Calculated properties

BeAuSb [P63mc, no. 186] was studied in DFT-PBEsol, where its density equals 9.255 g/cm³, its mean distance to the nearest neighbour equals 2.457 Å, its lattice constant a equals 4.336 Å, its lattice constant c equals 7.221 Å and its mean distance from the Au site to its 14 nearest neighbours equals 3.311 Å.

Si2GeSn [P-4m2, no. 115] (+1% biaxial strain in the (110) plane, other dimensions held) was studied in GFN1-xTB (tight binding), where its energy relative to the unstrained cell equals 2.438 meV/atom and its mean in-plane stress, positive in tension equals 1.537 GPa.

hcp Cu (at 6 GPa) was studied in DFT-PBEsol (remark: without LO-TO splitting), where its top optical phonon equals 282 cm-1.

Within DFT-PBEsol, In3Y2Cd3 [P-6m2, no. 187] is found to have a lattice constant a of 5.119 Å, a lattice constant c of 9.075 Å, a density of 6.929 g/cm³ and a mean distance to the nearest neighbour of 2.981 Å.

ZrHfSrBaO6 [P42/mmc, no. 131] was studied in MACE-MPA-0 (machine-learned potential), where its energy relative to the F-43m order equals 0.743 meV/atom.

In2PAs [I-42d, no. 122] (+1.5% uniaxial strain along [001], other dimensions held) was studied in PET-MAD-S 1.6 (machine-learned potential), where its energy relative to the unstrained cell equals 1.760 meV/atom and its uniaxial stress, positive in tension equals 1.302 GPa.

AlInCu2O4 [C2/m, no. 12] was studied in DFT-r2SCAN, where its mean electron mass equals 0.53 m_e.

Within DFT-PBE, Ir4Pd4GeSi7 [Pm] is found to have a density of states within about 0.4 eV of the Fermi level of 0.259 states/eV per atom.

Al2Sc2YN5 [R3m, no. 160] (-1% biaxial strain in the (0001) plane) was studied in PET-MAD-S 1.6+D3(BJ) (machine-learned potential), where its energy relative to the unstrained cell equals 3.460 meV/atom and its mean in-plane stress, positive in tension equals -5.377 GPa.

In experiments on Al2SiO5 (P-1), the volume is 9.14 Å³/atom (diffraction). Al2SiO5 [Cmcm] was studied in DFT-PBEsol, where its volume equals 9.2 Å³/atom.

Within DFT-r2SCAN, CoRhRuTa [Pmmm, no. 47] is found to have a density of states within about 0.2 eV of the Fermi level of 0.822 states/eV per atom and a mean Fermi velocity of 4.044 10⁵ m/s.

Ga3InSe2S2 [P3m1, no. 156] (-0.75% biaxial strain in the (0001) plane) was studied in optB88-vdW, where its theoretical smallest direct gap equals 0.807 eV.

Experimentally, unstrained PbSe (halite, Fm-3m) has a band gap of 0.26 eV (298 K). Within GW (G0W0@PBE), B1 PbSe (-3% uniaxial strain along [111]) is found to have a theoretical band gap of 0.31 eV.

Na3BrI2 [P-3m1, no. 164] (+1% biaxial strain in the (0001) plane) was studied in GW (G0W0@PBE), where its theoretical band gap equals 5.33 eV.

As measured, unstrained InS (Pnnm) has a band gap of 1.9 eV (single crystal, 300 K, optical measurements). InS [R3m, no. 160] (on the lattice of InSe) was studied in PBE+D4, where its theoretical band gap equals 0.31 eV.

Fe5Co3 [Cmmm] (+0.75% biaxial strain in the (001) plane) was studied in MEAM (force field), where its energy relative to the unstrained cell equals 1.377 meV/atom and its mean in-plane stress, positive in tension equals 2.522 GPa.

Within PBE+U, Bi2MnF12 [I-42d, no. 122] is found to have an energy of formation of -2.36 eV/atom.

Within DFT-r2SCAN, Zn2Cd2S3Se [P3m1, no. 156] is found to have a volume of 23.2 Å³/atom.

Within PET-MAD-S 1.6 (machine-learned potential), Ga2InSc2N5 [R-3m, no. 166] is found to have an elastic constant C44 of 103.0 GPa, a Poisson's ratio (Hill average) of 0.284, a longitudinal speed of sound in a polycrystal of 7.558 km/s, a transverse speed of sound in a polycrystal of 4.152 km/s and an elastic Debye temperature of 624.2 K.

Bi2ZnSr2 [Ibam, no. 72] (+2.4% uniaxial strain along [001]) was studied in SevenNet-l3i5 (machine-learned potential), where its energy relative to the unstrained cell equals 1.743 meV/atom and its uniaxial stress, positive in tension equals 0.645 GPa.

Within GLLB-SC, TiZr2HfO8 [Pm, no. 6] (+3.6% uniaxial strain along [100]) is found to have a mean electron mass of 1.58 m_e.

Al3GaZn6O12 [Cm, no. 8] (+1% biaxial strain in the (001) plane) was studied in SevenNet-l3i5 (machine-learned potential), where its volume equals 11.2 Å³/atom.

Within PET-MAD-S 1.6 (machine-learned potential), an ultrathin sheet of SnSSe (remark: without LO-TO splitting) is found to have a top optical phonon of 333 cm-1.

Within DFT-PBE, In3P2As [C222, no. 21] is found to have a lattice constant a of 6.021 Å, a lattice constant b of 18.05 Å, a lattice constant c of 6.023 Å, a density of 4.885 g/cm³ and a mean distance to the nearest neighbour of 2.594 Å.